At the r2SCAN+rVV10 level, NiAs-type CoSe in P63/mmc shows a V/N of 15.4 Å^3/atom. Experiment gives it a volume of 15.12 Å³/atom (diffraction).
At the diffusion Monte Carlo on cohesion (with LDA's fixed nodes, against r2SCAN+rVV10) level, BaSi6N8 in Imm2 shows a ΔE_coh (DMC − DFT) of -0.08 eV atom⁻¹.
At the DFT (r2SCAN) level, a (310) slab of tetragonal Lu-Mn-Al compound LuMn2Al4 in I4/mmm shows an electron work function of 4.07 eV.
At the DFT (PBEsol) level, tetragonal Sc-Fe compound ScFe in I4/mcm shows a V/N of 15.8 Å^3/atom.
According to hybrid DFT (HSE06), monoclinic rubidium chromium selenide Rb3Cr2Se4 in C2/c has a calculated VBM–CBM gap of 0.76 eV.
According to DFT (r2SCAN), Ti2W13Fe in R-3m has a total magnetic moment per atom of 0.10 Bohr magnetons per atom.
According to DFT (r2SCAN), rhombohedral Mn-Fe-Ga compound MnFeGa2 in R-3m has a total magnetic moment per atom of 0.00 Bohr magnetons per atom.
According to r2SCAN+U, rhombohedral manganese titanium oxide MnTiO3 in R3c has a largest altermagnetic splitting between spin-up and spin-down bands of 0.09 eV, an average AM spin splitting of 0.018 eV and an E(lowest non-altermagnetic order) − E(lowest altermagnetic order) of 1.1 meV per magnetic atom.
At the DFT (r2SCAN) level, rhombohedral dysprosium zirconium nitride DyZr3N2 in R-3m (remark: 4f moments left out; the magnetic order is undecided) shows a maximum atomic magnetic moment μ_max of 0.10 μ_B, a spontaneous magnetization of 0.03 T, a magnitude of the spin polarisation P at the Fermi energy of 3 % and an energy gain of the FM state over the most stable alternative spin configuration of 1 meV per magnetic atom.
According to DFT (r2SCAN), PON in Pnma has a heat of formation of -0.96 eV atom⁻¹. Experimentally, PON (alloy, I-42d) has a formation enthalpy of -371.7 kJ/mol (298 K, high-temperature solution calorimetry in sodium molybdate melt).
At the DFT (r2SCAN) level, orthorhombic ordered Sc0.8Al0.2N in Cmc21 shows a D_calc of 4.09 g/cm^3, a formation energy ΔEcp relative to the most competing phases of 39 meV per atom and a cohesion energy of 6.40 eV atom⁻¹.
At the DFT (r2SCAN) level, NbMn4P5 in P-6m2 shows a bulk modulus of 97 GPa.
According to LDA+U, by the generalised Bloch theorem, hexagonal manganese iron indium oxide MnFeIn2O6 in P-6m2 has a spin-spiral period from the generalized Bloch theorem of 5 angstrom.
At the DFT (r2SCAN) level, monoclinic lanthanum vanadium germanide La3V6Ge5 in P2/m shows a D_calc of 6.51 g/cm^3, a cohesion energy of 4.80 eV atom⁻¹ and a DOS(EF) of 0.674 per eV per atom.
At the DFT (r2SCAN) level, CuAl3O6 in R32 shows a total magnetic moment per atom of 0.00 Bohr magnetons per atom.
At the DFT (r2SCAN) level, Mg2Ti3 in C2/m shows a maximum atomic magnetic moment μ_max of 0.81 μ_B, a spontaneous magnetization of 0.00 T and a magnitude of the spin polarisation P at the Fermi energy of 0.00 %.
At the DFT (r2SCAN) level, triclinic strontium molybdenum oxide SrMo2O7 in P-1 shows a D_calc of 4.51 g/cm^3, a formation energy ΔEcp relative to the most competing phases of 46 meV per atom and a cohesion energy of 5.74 eV atom⁻¹.
At the DFT (r2SCAN) level, hexagonal Sr-La-Al compound SrLaAl in P63/mmc shows a D_calc of 4.18 g/cm^3, a formation energy ΔEcp relative to the most competing phases of 211 meV per atom, a cohesion energy of 3.21 eV atom⁻¹ and a DOS(EF) of 0.82 per eV per atom.
At the r2SCAN+rVV10 level, monoclinic chromium tin selenide Cr2SnSe5 in C2 shows a calculated Eg^dir of 0.47 eV.
According to hybrid DFT (HSE06), tetragonal Ba2Zn4Mn2As2Te5 in I-4m2 has a maximum atomic magnetic moment μ_max of 4.27 μ_B, a spontaneous magnetization of 0.00 T and an energy gain of the FM state over the most stable alternative spin configuration of -294 meV per magnetic atom.
At the DFT (r2SCAN) level, Th2MoOs3 in R-3m shows a V/N of 19.5 Å^3/atom.
At the r2SCAN+rVV10 level, CoZnPF in Cmc21 shows a V/N of 12.1 Å^3/atom.
According to r2SCAN+D4, cubic Li-Cd-Bi compound LiCdBi in F-43m has a bulk modulus of 38 GPa.
At the DFT (r2SCAN) level, K4BeP2 in Fdd2 shows a total magnetic moment per atom of 0.00 Bohr magnetons per atom.